compound & space group & functional & result & lab value \\
\hline
thallium tetrachlorogallate & Pnma & r2SCAN with spin–orbit coupling & r2SCAN gap with the coupling 4.49 eV & - \\
LiV2O4 & R-3m & HSE06 & sizes of the largest moments within atomic spheres (V) 1.36 μB & - \\
Ba4AgTa3O12 & Im-3m & r2SCAN & electron effective mass 2.30 m_e & - \\
InSbS4 & Imma & r2SCAN & elastic constant (C44) 32.7 GPa; elastic constant (C55) 32.5 GPa; elastic constant (C66) 16.0 GPa & - \\
Ni10Sn5P3 & P-1 & r2SCAN & elastic constant (C44) 61.4 GPa; elastic constant (C55) 64.8 GPa; elastic constant (C66) 57.7 GPa; elastic constant (C14) 8.1 GPa; elastic constant (C15) 4.2 GPa; elastic constant (C16) -9.4 GPa & - \\
Y2Ni4InGe3 & P-4m2 & r2SCAN & shear modulus 48.1 GPa; Young's modulus 128 GPa; Poisson ratio 0.33; density 7.49 g/cm³; hydrostatic bulk modulus 127 GPa; universal anisotropy index 0.28 & - \\
Rb2Ni2PoO6 & C2/m & r2SCAN+U & quadrupole coupling size (Ni) 2.60 MHz; highest NQR line (Ni) 1.31 MHz; field gradient Vzz (Po) 10.6 ×10²¹ V/m²; field gradient's asymmetry (Po) 0.08 & - \\
FeAl2Cl8 & C2/m & r2SCAN+U+rVV10 & mean spins with what they induce (Fe) 4 μB & - \\
ordered Ba0.75Ca0.25S & Cmmm & r2SCAN+rVV10 shifted to the HSE06 gap & refractive index at 589 nm (along a) 2.22; refractive index at 589 nm (along b) 2.22; refractive index at 589 nm (along c) 2.21 & - \\
TiFe6Sn6 & P6/mmm & r2SCAN & elastic constant (C11) 215 GPa; elastic constant (C12) 72.9 GPa; elastic constant (C13) 49.8 GPa; elastic constant (C33) 228 GPa; elastic constant (C44) 51.2 GPa & - \\
C5H4IN2O2Rh & P21/c & r2SCAN+rVV10 & volume 14.3 Å³/atom & volume = 15.09 Å³/atom (180 K, diffraction) \\
CsPdS & C2/m & r2SCAN+rVV10 & reflectance (450 nm) 14 %; reflectance (550 nm) 19 %; reflectance (633 nm) 34 %; reflectance (650 nm) 36 % & - \\